Calculated properties

With MACE-MPA-0 (machine-learned potential), we obtain for c-BN an enthalpy of formation of -1.27 eV atom⁻¹. As measured, it has a formation enthalpy of -266.9 kJ/mol (powder, 298.15 K, fluorine bomb calorimetry). With PBEsol, we obtain for Fe3Co in Cmmm a total magnetic moment per atom of 2.22 Bohr magnetons per atom. In experiments on Fe3Co (phase not stated), the saturation moment per atom is 2.5 μB (approximate peak value of Fe-Co alloys near this composition). With WC, we obtain for a (100) film of WMoSi4 (approximately 8 Å in thickness, {001}-oriented in the parent tetragonal frame, aluminum in place of the outermost silicon) a WF of 3.24 eV. With rev-vdW-DF2, we obtain for a (101)-oriented tetragonal InTe surface (slab thickness = 11.0 Å) an electron affinity (EA) of 4.31 eV. Calculations on rhombohedral KYS2 in R-3m, No. 166 with PBEsol yield a volume per atom of 25.1 Å3/atom. In experiments on it, the volume is 25.54 Å³/atom (293 K, diffraction). Calculations on B1 LuS with rev-vdW-DF2 yield a volume per atom of 19.0 Å3/atom. In experiments on it, the volume is 18.82 Å³/atom (diffraction). With r2SCAN+rVV10, we obtain for a (110) film of RuNiSi2 (thickness of about 8 Å, with substitution of the outermost Ru by Co) a calculated band gap of 0.00 eV. With PBE, we obtain for the (100) surface of SrCu2O3 in Pmmn (8.0 Å film) an IP of 4.22 eV. With PBE, we obtain for the (11-20) surface of ferroelectric LiNbO3 in R3c (7.7 Å film) an IP of 6.99 eV. With HSE06@PBE, we obtain for the (110) surface of AlSb in F-43m (13.2 Å film) an electron affinity (EA) of 3.86 eV. When it is measured, the electron affinity is 3.65 eV (single crystal, (110) face, photoelectric threshold minus gap). With r2SCAN, we obtain for cotunnite-type PbF2 a calculated band gap of 4.78 eV. In experiments on PbF2 (phase not stated), the band gap is 5.8 eV (300 K). With r2SCAN+rVV10, we obtain for Ni2TlSe2 in I4/mmm a density of states within about 0.2 eV of the Fermi energy of 0.912 states/eV per atom. Calculations on a (110)-oriented B2 ScRu surface in Pm-3m, No. 221 (slab thickness = 18.2 Å) with PBEsol yield a density of states within about 0.2 eV of the Fermi energy of 0.986 states/eV per atom. Calculations on P substituting for C in HfC in I4/mmm (under -0.8% of biaxial strain in the (001) plane, 1 in 16) with PBE yield a density of states within about 0.4 eV of the Fermi energy of 0.152 states/eV per atom. With r2SCAN, we obtain for IrO2 in Pa-3 (remark: doubtful: it includes the strain energy of another functional's geometry) an enthalpy of formation of -0.85 eV atom⁻¹. In experiments on IrO2 (P42/mnm), the formation enthalpy is -241.5 kJ/mol, or -0.8343 eV/atom (298 K). Calculations on monoclinic ZnIn2Te3Se in Cm, No. 8 with PBEsol yield a volume per atom of 31.4 Å3/atom. With SevenNet-0 (machine-learned potential), we obtain for a (0001)-oriented β-Si3N4 surface in P63/m, No. 176 (slab thickness = 5.9 Å) an E_surf of 2.64 J/m². When Si3N4 (phase not stated) is measured, the mean surface energy is 1.8 J/m² (clean powder). With PW91, we obtain for a (100)-oriented monoclinic Zr4TiC5 surface in C2/m, No. 12 (slab thickness = 4.7 Å) a density of states within about 0.2 eV of the Fermi energy of 0.956 states/eV per atom. Calculations on rhombohedral MnGa2S4 in R3m, No. 160 with PBE+D3(BJ) yield a lattice parameter a of 3.651 Å, a unit cell dimension c of 36.17 Å, a crystal density of 3.849 g cm⁻³, an average distance from each atom to its closest neighbor of 2.317 Å and a mean spacing of neighbouring layers of 12.06 Å. As measured, MnGa2S4 (α, C2/c) has a density of 3.6 g/cm³ (X-ray density). With PBE+D3(BJ), we obtain for γ-GaSe in R3m a lattice parameter a of 3.780 Å and a unit cell dimension c of 23.80 Å. When GaSe (R3m) is measured, a = 3.75, c = 24 Å (3-layer polytype). Calculations on a (100)-oriented tetragonal SnPb2Ge3 surface in I-4m2, No. 119 (slab thickness = 6.7 Å) with LDA yield a WF of 4.70 eV. With r2SCAN, we obtain for the Ga_Ge defect in tetragonal IrPdGe in P4/nmm, No. 129 (1 out of 8) a density of states within about 0.4 eV of the Fermi energy of 0.640 states/eV per atom. With LDA, we obtain for rhombohedral LaYGeI2 in R3m, No. 160 a lowest zone-center optical phonon frequency (negative if imaginary) of 58.65 cm-1. Calculations on rhombohedral InGaS3 in R3c, No. 161 with PBEsol yield a volume per atom of 19.8 Å3/atom.